Computed values

1. MnPtSb (space group F-43m): GGA-PBEsol density of states within about 0.4 eV of the Fermi level 0.296 states/eV per atom, spin polarisation near the Fermi level 72.16 %, largest spin moment on one atom 3.786 μB [lab value: ordered moment 4.02 μB (for Mn, the spin part alone, by x-ray magnetic circular dichroism)]
2. Ge1 N2 O1 Si1 (space group Cm), neutral Ge vacancy, under -1.5% of biaxial strain in the (001) plane (on the ordered crystal's own axes), 35-atom cell: GGA-PBE largest spin moment on one atom 0.549 μB
3. In2Sc2GaAlN6 (space group Cm): GGA-PBEsol (remark: doubtful) hole mass (harmonic mean over directions) 1.387 m_e
4. Se1 Te1 W1 (space group P-3m1), neutral Te vacancy, 24-atom cell, from the pure elements: LDA (remark: doubtful: it includes the strain energy of another functional's geometry) formation energy 2.75 eV
5. YSc2F9 (space group P-3m1): GGA-PBE shear modulus (Hill average) 35.83 GPa, Young's modulus (Hill average) 93.92 GPa, highest zone-centre vibration of the computed cell 607.9 cm⁻¹, energy of mixing from ScF3 and YF3 in the Pm-3m structure 0.031 meV/atom, Poisson's ratio (Hill average) 0.311, longitudinal speed of sound in a polycrystal 6.985 km/s
6. Hf3 O8 Ti1 (space group C222), neutral O vacancy (site 1 of 3), 36-atom cell, from the pure elements: optB86b-vdW (remark: doubtful: it includes the strain energy of another functional's geometry) formation energy 6.45 eV
7. Ge1 Si2 (space group P3m1), neutral Si vacancy (site 5 of 8), 48-atom cell: LDA mean outward shift of the defect site's first shell of neighbours -0.527 Å, largest shift of a host atom 1.756 Å
8. Cr2 Ge1 Se6 Si1, sheet: GGA-PBE lattice constant a 6.321 Å, height between the outermost atoms 3.254 Å
9. Mg3La (space group Fm-3m): GGA-PBEsol density of states within about 0.4 eV of the Fermi level 0.508 states/eV per atom
10. orthorhombic strontium zirconium trioxide(001) slab (space group Pnma), 8.7 Å film: RPBE electron affinity 1.78 eV
11. As1 Ga5 Sb4 (space group R3m): PET-OMAD-S (machine-learned potential) elastic constant C44 24.44 GPa
12. In1 N6 Sc2 Y3 (space group Cm): PET-OMAD-S+D3(BJ) (machine-learned potential) formation energy -1.69 eV/atom
13. Ge1 Mo1 Si1(110) slab (space group I4mm), 11.4 Å film: GGA-PBE (remark: doubtful: it includes the strain energy of another functional's geometry) surface energy 1.91 J/m2
14. Br3 Cl1 Ti1 (space group P2): PBE+D3(BJ) calculated band gap 1.74 eV
15. L11 PtCu (space group R-3m): optB88-vdW density of states within about 0.4 eV of the Fermi level 0.515 states/eV per atom
16. tausonite (strontium titanium trioxide), Bi replacing Sr, 1 in 8: RPBE calculated widest gap near the Fermi level 2.163 eV, calculated gap between filled and empty levels 0.000 eV [lab value: undoped SrTiO3 (cubic perovskite, Pm-3m): band gap 3.25 eV]
17. Al1 In1 Sb2 (space group P3m1): r²SCAN calculated widest gap near the Fermi level 0.866 eV, calculated gap between filled and empty levels 0.866 eV
18. Co3 Gd1 Ni2 (space group P6/mmm): GGA-PBEsol magnetic moment 1.94 μB/atom
19. NiPtAs4 (space group P21/c): GGA-PBEsol bulk modulus 142 GPa
20. ilmenite-type zinc metatitanate: AM05 calculated widest gap near the Fermi level 3.143 eV, calculated gap between filled and empty levels 3.143 eV [lab value: band gap 3.1 eV]
21. α-quartz silicon(IV) oxide(0001) slab, 7.4 Å film: r²SCAN ionization potential 8.82 eV [lab value: SiO2 (amorphous): ionisation energy 9.4 eV]
22. Ga1 N4 Sc1 Y2 (space group Cm): MACE-MPA-0 (machine-learned potential) volume 13.1 Å³/atom
23. InPb4Te5 (space group I4/mmm): GGA-PBE density of states within about 0.2 eV of the Fermi level 0.159 states/eV per atom
24. HfNb3C4 (space group R-3m), Cr substituting for Nb (site 2 of 2), 1 in 12: GGA-PBEsol lattice constant a 3.157 Å, lattice constant c 30.98 Å, mean distance from the doped site to its 6 nearest neighbours 2.178 Å, change in volume per atom -1.157 %